Calculated properties

Q: What does first-order quasi-harmonic phonons in HSE06 (with r2SCAN's k-mesh correction) give for Cr3Si-type OsMo₃?
A: The HSE06 volume at 300 K including vibrational effects is 15.20 Å^3/atom and the proportion of the positive thermal expansion contribution cancelled by negative-Grüneisen phonons at 300 K in HSE06 is 0.00 %.
When it is measured, the volume is 15.33 Å³/atom (diffraction).

Q: What does hybrid HSE06, at 300 K with vibrations give for orthorhombic AlGdO₃?
A: The HSE06 volume at 300 K including vibrational effects is 10.47 Å^3/atom.
When it is measured, the volume is 10.38 Å³/atom (295 K, diffraction).

Q: What does first-order quasi-harmonic phonons in HSE06 (with r2SCAN's k-mesh correction) give for SrNb2O4 in Pbcm?
A: The HSE06 volume at 300 K including vibrational effects is 13.36 Å^3/atom and the proportion of the positive thermal expansion contribution cancelled by negative-Grüneisen phonons at 300 K in HSE06 is 0.00 %.

Task: estimate the first-order quasi-harmonic phonons in HSE06 (with r2SCAN's k-mesh correction) result for CaDyScSe4 in P2/m.
Answer: HSE06 volume at 300 K including vibrational effects 27.66 Å^3/atom and proportion of the positive thermal expansion contribution cancelled by negative-Grüneisen phonons at 300 K in HSE06 5 %

Q: What does first-order quasi-harmonic phonons in HSE06 (with r2SCAN's k-mesh correction) give for Ti₂GeC MAX phase?
A: The HSE06 volume at 300 K including vibrational effects is 13.24 Å^3/atom and the proportion of the positive thermal expansion contribution cancelled by negative-Grüneisen phonons at 300 K in HSE06 is 0.00 %.

Task: estimate the first-order quasi-harmonic phonons in HSE06 (with r2SCAN's k-mesh correction) result for orthorhombic GaDy₃S₆ in Cmc2₁.
Answer: HSE06 volume at 300 K including vibrational effects 23.02 Å^3/atom and proportion of the positive thermal expansion contribution cancelled by negative-Grüneisen phonons at 300 K in HSE06 0.00 %

Task: estimate the first-order quasi-harmonic phonons in HSE06 (with r2SCAN's k-mesh correction) result for Y2ZrO5 in Pnma.
Answer: HSE06 volume at 300 K including vibrational effects 11.83 Å^3/atom and proportion of the positive thermal expansion contribution cancelled by negative-Grüneisen phonons at 300 K in HSE06 0.00 %

Q: What does first-order quasi-harmonic phonons in HSE06 (with r2SCAN's k-mesh correction) give for tetragonal Zn₃Pt in I4/mmm?
A: The HSE06 volume at 300 K including vibrational effects is 14.48 Å^3/atom and the proportion of the positive thermal expansion contribution cancelled by negative-Grüneisen phonons at 300 K in HSE06 is 0.00 %.

Task: estimate the first-order quasi-harmonic phonons in HSE06 (with r2SCAN's k-mesh correction) result for trigonal Mg₂LaP₂ in P-3m1.
Answer: HSE06 volume at 300 K including vibrational effects 22.43 Å^3/atom and proportion of the positive thermal expansion contribution cancelled by negative-Grüneisen phonons at 300 K in HSE06 0.00 %

Task: estimate the first-order quasi-harmonic phonons in HSE06 (with r2SCAN's k-mesh correction) result for orthorhombic Zn₃Mg₂SeS₄ in Cmc2₁.
Answer: HSE06 volume at 300 K including vibrational effects 21.86 Å^3/atom and proportion of the positive thermal expansion contribution cancelled by negative-Grüneisen phonons at 300 K in HSE06 18 %

Task: estimate the first-order quasi-harmonic phonons in HSE06 (with r2SCAN's k-mesh correction) result for rhombohedral Al₄C₃.
Answer: HSE06 volume at 300 K including vibrational effects 11.55 Å^3/atom and proportion of the positive thermal expansion contribution cancelled by negative-Grüneisen phonons at 300 K in HSE06 0.00 %
When it is measured, the volume is 11.42 Å³/atom (diffraction).

Task: estimate the hybrid HSE06, at 300 K with vibrations result for orthorhombic Fe₂CaO₄ in Pnma.
Answer: HSE06 volume at 300 K including vibrational effects 10.75 Å^3/atom

Q: What does first-order quasi-harmonic phonons in HSE06 (with r2SCAN's k-mesh correction) give for CaLu2O4 in Pnma?
A: The HSE06 volume at 300 K including vibrational effects is 13.46 Å^3/atom and the proportion of the positive thermal expansion contribution cancelled by negative-Grüneisen phonons at 300 K in HSE06 is 0.00 %.
Experiment gives it a volume of 13.29 Å³/atom (diffraction).

Q: What does first-order quasi-harmonic phonons in HSE06 (with r2SCAN's k-mesh correction) give for cristobalite-type BAsO₄ in I-4?
A: The HSE06 volume at 300 K including vibrational effects is 11.78 Å^3/atom, the proportion of the positive thermal expansion contribution cancelled by negative-Grüneisen phonons at 300 K in HSE06 is 4 %, the lattice thermal expansion coefficient (1/a)(da/dT) at 300 K using HSE06 is 7.4 ×10⁻⁶ K⁻¹, the coefficient of linear thermal expansion αb along b at 300 K calculated with the HSE06 hybrid functional is 7.4 ×10⁻⁶ K⁻¹, the coefficient of linear thermal expansion αc along c at 300 K calculated with the HSE06 hybrid functional is -0.1 ×10⁻⁶ K⁻¹ and the minimum linear thermal expansion coefficient over all directions at 300 K (HSE06) is -0.1 ×10⁻⁶ K⁻¹.
Experimentally, it has a volume of 11.26 Å³/atom (diffraction).

Task: estimate the first-order quasi-harmonic phonons in HSE06 (with r2SCAN's k-mesh correction) result for B31 RhGe.
Answer: HSE06 volume at 300 K including vibrational effects 14.94 Å^3/atom and proportion of the positive thermal expansion contribution cancelled by negative-Grüneisen phonons at 300 K in HSE06 0.00 %
Measurements on it find a volume of 15.01 Å³/atom (diffraction).

Q: What does first-order quasi-harmonic phonons in HSE06 (with r2SCAN's k-mesh correction) give for calcium ferrite-type Al₂MgO₄?
A: The HSE06 volume at 300 K including vibrational effects is 8.64 Å^3/atom and the proportion of the positive thermal expansion contribution cancelled by negative-Grüneisen phonons at 300 K in HSE06 is 0.00 %.
Experimentally, Al2MgO4 (Fd-3m) has a volume of 9.45 Å³/atom (diffraction).

Q: What does first-order quasi-harmonic phonons in HSE06 (with r2SCAN's k-mesh correction) give for rhombohedral ZrMgO₃ in R-3?
A: The HSE06 volume at 300 K including vibrational effects is 11.71 Å^3/atom and the proportion of the positive thermal expansion contribution cancelled by negative-Grüneisen phonons at 300 K in HSE06 is 1 %.

Q: What does first-order quasi-harmonic phonons in HSE06 (with r2SCAN's k-mesh correction) give for tetragonal Be₂CaN₂ in I4/mcm?
A: The HSE06 volume at 300 K including vibrational effects is 10.64 Å^3/atom and the proportion of the positive thermal expansion contribution cancelled by negative-Grüneisen phonons at 300 K in HSE06 is 3 %.
When Be2CaN2 (I4/mcm) is measured, the volume is 10.64 Å³/atom (diffraction).

Q: What does first-order quasi-harmonic phonons in HSE06 (with r2SCAN's k-mesh correction) give for orthorhombic Rh₂CaO₄ in Pnma?
A: The HSE06 volume at 300 K including vibrational effects is 10.82 Å^3/atom and the proportion of the positive thermal expansion contribution cancelled by negative-Grüneisen phonons at 300 K in HSE06 is 0.00 %.
As measured, Rh2CaO4 (Pnma) has a volume of 10.48 Å³/atom (diffraction).

Task: estimate the first-order quasi-harmonic phonons in HSE06 (with r2SCAN's k-mesh correction) result for double perovskite TiMgLa₂O₆.
Answer: HSE06 volume at 300 K including vibrational effects 12.30 Å^3/atom and proportion of the positive thermal expansion contribution cancelled by negative-Grüneisen phonons at 300 K in HSE06 0.00 %
Measurements on it find a volume of 12.10 Å³/atom (diffraction).

Task: estimate the first-order quasi-harmonic phonons in HSE06 (with r2SCAN's k-mesh correction) result for NaCl-type SrO.
Answer: HSE06 volume at 300 K including vibrational effects 17.36 Å^3/atom and proportion of the positive thermal expansion contribution cancelled by negative-Grüneisen phonons at 300 K in HSE06 0.00 %
Experiment gives it a volume of 17.01 Å³/atom (diffraction).